## InGaSe2 in P-6m2
PBE+D3(BJ) results
lattice parameter a: 3.896 Å
unit-cell parameter c: 16.37 Å
ρ: 5.288 g/cm³
⟨dNN⟩: 2.557 Å

## ordered Sn0.2Si0.8C in R3m, rhombohedral
mBJ results
calculated smallest valence-to-conduction band gap at the same k-point: 3.058 eV

## Pb3HfZrO7 in I4mm
GGA-PBEsol results
harmonic average of the effective mass of holes over crystal directions: 0.615 m_e

## fcc Au
GGA-PBE results
N(E) within ~0.2 eV of EF: 0.293 states/eV per atom
average vF: 13.28 10⁵ m/s
VRH shear modulus G: 19.42 GPa
E_Hill: 55.66 GPa
stiffness matrix element C11: 153.6 GPa
stiffness matrix element C12: 131.0 GPa
observed: shear modulus 28 GPa (fcc, polycrystal), Young's modulus 78 GPa (isotropic), C11 186 GPa (fcc, single crystal, 298 K), C12 157 GPa (single crystal, 298 K, adiabatic)

## AlTaO4 in Cmmm, orthorhombic
optB88-vdW results
calculated smallest valence-to-conduction band gap at the same k-point: 1.816 eV

## ZrSiC2 in P6_3mc, hexagonal
HSE06@PBE results
calculated energy band gap: 1.65 eV

## Ge5Si9 in R3m, +1.5% uniaxial strain along [0001], other dimensions held
GGA-PBE results
calculated smallest valence-to-conduction band gap at the same k-point: 0.810 eV

## ordered Hg0.5Mg0.5S in P4/mmm, tetragonal
PET-OMAD-S (machine-learned potential) results
K0: 77 GPa

## Li3NbS2Te2 in Cmm2, orthorhombic
PET-OMat-S (machine-learned potential) results
remark: without LO-TO splitting
maximum zone-center phonon frequency (no LO-TO splitting): 404 cm⁻¹

## 24R-SiC in R3m, rhombohedral, -1.2% equibiaxial strain in (0001)
GGA-PBE results
average volume per atom: 10.3 Å³/atom
observed: unstrained SiC (24-layer polytype, R3m): volume 10.37 Å³/atom (diffraction)

## VOS in Pmn21
GGA-PBEsol results
average volume per atom: 13.1 Å³/atom

## TiGeO4 in Cmmm, orthorhombic, at 2.5 GPa
GGA-PBEsol results
remark: without LO-TO splitting
maximum zone-center phonon frequency (no LO-TO splitting): 812 cm⁻¹

## Se3MoO12 in P4, tetragonal
GGA-PBEsol results
ρ: 4.044 g/cm³
⟨dNN⟩: 1.708 Å
lattice parameter a: 4.859 Å
unit-cell parameter c: 9.128 Å
mean distance d_avg of the 5 nearest atoms from the Se site: 1.777 Å

## NbSi6C7 in R3m, +2% biaxial strain in the (0001) plane, other dimensions held
r²SCAN results
⟨dNN⟩: 1.918 Å
shortest bond length from Si to its first coordination sphere: 1.893 Å
distance from Si to its farthest first-shell neighbor: 1.933 Å

## alpha-NaFeO2-type NaInO2 in R-3m, on the lattice of CuInO2
HSEsol results
calculated energy band gap: 2.27 eV
observed: unstrained NaInO2 (R-3m): band gap 3.85 eV (powder, diffuse reflectance)

## In2SeS in R3m, -1.5% uniaxial strain along [0001]
HSE06@PBE results
calculated energy band gap: 0.99 eV